First-principles data

LiIn4F5 [I4/m] / GGA-PBEsol (remark: without LO-TO splitting) / ω_max(Γ) 359 1/cm
KNbO3 [P4mm] / GGA-PBEsol (remark: without LO-TO splitting) / ω_max(Γ) 587 1/cm [observed: KNbO3 (orthorhombic perovskite, Amm2): highest zone-centre phonon 600 cm⁻¹ (ceramic, 300 K, Raman)]
TiSe2 [P63mc], biaxial ε_∥ = -0.8%, (0001) plane / rVV10 (remark: without LO-TO splitting) / ω_max(Γ) 296 1/cm
CaAgZn2Al [Imm2] / GGA-PBEsol (remark: without LO-TO splitting) / ω_max(Γ) 240 1/cm
SrGe4O9 [C2], on the lattice of CaGe4O9 / GGA-PBEsol (remark: without LO-TO splitting) / ω_max(Γ) 890 1/cm
YNi4Sn [Cmmm] / PET-OMat-S (machine-learned potential) (remark: without LO-TO splitting) / ω_max(Γ) 308 1/cm
TiGe [Cmcm] / r²SCAN (remark: without LO-TO splitting) / ω_max(Γ) 302 1/cm
HfZrCSb [P63mc] / GGA-PBEsol (remark: without LO-TO splitting) / ω_max(Γ) 570 1/cm
Mg2Zn3STe4 [R3m] / GGA-PBEsol (remark: without LO-TO splitting) / ω_max(Γ) 356 1/cm
Ge2Si3 [Cm] / PET-OMat-S (machine-learned potential) (remark: without LO-TO splitting) / ω_max(Γ) 482 1/cm
BaS2 [Immm], biaxial ε_∥ = +3.6%, (010) plane / GAM (remark: without LO-TO splitting) / ω_max(Γ) 534 1/cm [observed: BaS2 (C2/c): highest zone-centre phonon 474 cm⁻¹ (nanostructure, Raman)]
MgCdSe2 [P4/mmm] / r²SCAN (remark: without LO-TO splitting) / ω_max(Γ) 176 1/cm
CrFeCoGe [F-43m] / PET-OMat-S (machine-learned potential) (remark: without LO-TO splitting) / ω_max(Γ) 243 1/cm
Ca3AsBrCl2 [P4/mmm], cell parameters taken from Ca3SbBrCl2 / GGA-PBEsol (remark: without LO-TO splitting) / ω_max(Γ) 203 1/cm
CdPb2Se3 [P-3m1], on the lattice of MgPb2Se3 / HSE (remark: without LO-TO splitting) / ω_max(Γ) 163 1/cm
Sc2ZnO4 [R3m], under 8 GPa / GGA-PBEsol (remark: without LO-TO splitting) / ω_max(Γ) 702 1/cm
CsLiSeO4 [F-43m] / AM05 (remark: without LO-TO splitting) / ω_max(Γ) 879 1/cm
Rh2O3(II)-type In2O3, biaxial ε_∥ = +4.5%, (001) plane / r²SCAN (remark: without LO-TO splitting) / ω_max(Γ) 618 1/cm [observed: unstrained In2O3 (cubic bixbyite, Ia-3): highest zone-centre phonon 636.2 cm⁻¹ (single crystal, 10 K, Raman spectroscopy)]
Li3CrMo2O6 [C2/m] / GGA-PBEsol (remark: not the ground state; without LO-TO splitting) / ω_max(Γ) 651 1/cm
KCl2F [P4/mmm] / PET-MAD-S 1.6+D3(BJ) (machine-learned potential) (remark: without LO-TO splitting) / ω_max(Γ) 482 1/cm
AgInSe2 [R-3m], -1.5% [1-100] uniaxial strain / r²SCAN (remark: without LO-TO splitting) / ω_max(Γ) 178 1/cm [observed: unstrained AgInSe2 (I-42d): highest zone-centre phonon 219 cm⁻¹ (single crystal, polarised far-infrared reflectivity at room temperature)]
Hf2ZrRh [P4/mmm], +1.6% [110] uniaxial strain / r²SCAN (remark: without LO-TO splitting) / ω_max(Γ) 185 1/cm
Y2ScGaN4 [R3m] / PET-OMAD-S+D3(BJ) (machine-learned potential) (remark: without LO-TO splitting) / ω_max(Γ) 640 1/cm
Zr5V [C2/m] / GGA-PBEsol (remark: without LO-TO splitting) / ω_max(Γ) 202 1/cm